DFT results

CsBa2Br5 (space group #140) / PET-OMAD-S (machine-learned potential) (remark: without LO-TO splitting) / ω_max(Γ) 144 cm⁻¹
zinc oxide (ZnO) (space group #136) / vdW-DF2 (remark: without LO-TO splitting) / ω_max(Γ) 541 cm⁻¹ [lab value: ZnO (P63mc): highest zone-centre phonon = 552 cm⁻¹ (the silent B1 mode, at 10 K, by inelastic neutron scattering, on a single crystal)]
HfWTi2O8 (space group #35) / PET-OMat-S (machine-learned potential) (remark: without LO-TO splitting) / ω_max(Γ) 749 cm⁻¹
Hf2CN (space group #123), ε_biax = -1.6% in the (001) plane / DFT-PBE (remark: without LO-TO splitting) / ω_max(Γ) 574 cm⁻¹
GeSn2C3 (space group C2/m) / PET-OMAD-S (machine-learned potential) (remark: without LO-TO splitting) / ω_max(Γ) 1322 cm⁻¹
ScGa2AlN4 (space group P-42m) / DFT-PBEsol (remark: without LO-TO splitting) / ω_max(Γ) 693 cm⁻¹
cubic LaAlO3 (space group Pm-3m), +1.12% shear strain between [001] and [110] / DFT-PBEsol (remark: without LO-TO splitting) / ω_max(Γ) 684 cm⁻¹
Ga2AlAs3 (space group P3m1) / GFN1-xTB (tight binding) (remark: without LO-TO splitting) / ω_max(Γ) 328 cm⁻¹
NaCl-type cadmium telluride / AM05 (remark: without LO-TO splitting) / ω_max(Γ) 83 cm⁻¹ [lab value: CdTe (F-43m): highest zone-centre phonon = 141 cm⁻¹ (Raman scattering)]
beta-gallium(II) sulfide (space group #194), [1-100] axis strained uniaxially by +1.5% / PBE+D3(BJ) (remark: without LO-TO splitting) / ω_max(Γ) 356 cm⁻¹ [lab value: unstrained GaS (β, P63/mmc): highest zone-centre phonon = 360.7 cm⁻¹ (298 K, A1g mode, Raman)]
CaGa2P2 (space group #194), ε_biax = +1.6% in the (0001) plane / DFT-PBE (remark: without LO-TO splitting) / ω_max(Γ) 305 cm⁻¹
InBNP (space group P3m1) / DFT-PBE (remark: without LO-TO splitting) / ω_max(Γ) 906 cm⁻¹
half-Heusler AuMnSn / DFT-r2SCAN (remark: without LO-TO splitting) / ω_max(Γ) 157 cm⁻¹
wurtzite indium antimonide, ε_biax = -1% in the (0001) plane / PET-OMAD-S+D3(BJ) (machine-learned potential) (remark: without LO-TO splitting) / ω_max(Γ) 186 cm⁻¹ [lab value: unstrained InSb (F-43m): highest zone-centre phonon = 179.5 cm⁻¹ (300 K, THz-TDS and far-FTIR reflectivity)]
ScBi2FeO6 (space group #146), (0001) in-plane biaxial strain of +2.25%, no out-of-plane cell relaxation / DFT-PBEsol (remark: not the ground state; without LO-TO splitting) / ω_max(Γ) 601 cm⁻¹
fluorite-type cobalt disilicide (space group #225), +2% [111] uniaxial strain, lateral dimensions fixed / GFN1-xTB (tight binding) (remark: without LO-TO splitting) / ω_max(Γ) 320 cm⁻¹
ScAl3O6 (space group P-3m1) / DFT-PBE (remark: without LO-TO splitting) / ω_max(Γ) 734 cm⁻¹
GaAl2 (space group #164), ε_biax = -1.2% in the (0001) plane / PET-OMat-S (machine-learned potential) (remark: without LO-TO splitting) / ω_max(Γ) 263 cm⁻¹
Ni3Ag2Cu7 (space group #115) / PET-OMat-S (machine-learned potential) (remark: without LO-TO splitting) / ω_max(Γ) 246 cm⁻¹
InAlP2 (space group #115) / MACE-MPA-0 (machine-learned potential) (remark: without LO-TO splitting) / ω_max(Γ) 392 cm⁻¹
PbAlS2F (space group #123) / DFT (LDA) (remark: without LO-TO splitting) / ω_max(Γ) 503 cm⁻¹
lithium oxide (Li2O) (space group #224) / SevenNet-l3i5 (machine-learned potential) (remark: without LO-TO splitting) / ω_max(Γ) 763 cm⁻¹ [lab value: Li2O (antifluorite, Fm-3m): highest zone-centre phonon = 520 cm⁻¹ (powder, Raman spectroscopy)]
Zr3C (space group R-3c) / MACE-MPA-0 (machine-learned potential) (remark: without LO-TO splitting) / ω_max(Γ) 458 cm⁻¹
GeSSe (space group #156) / RPBE+D3 (remark: without LO-TO splitting) / ω_max(Γ) 348 cm⁻¹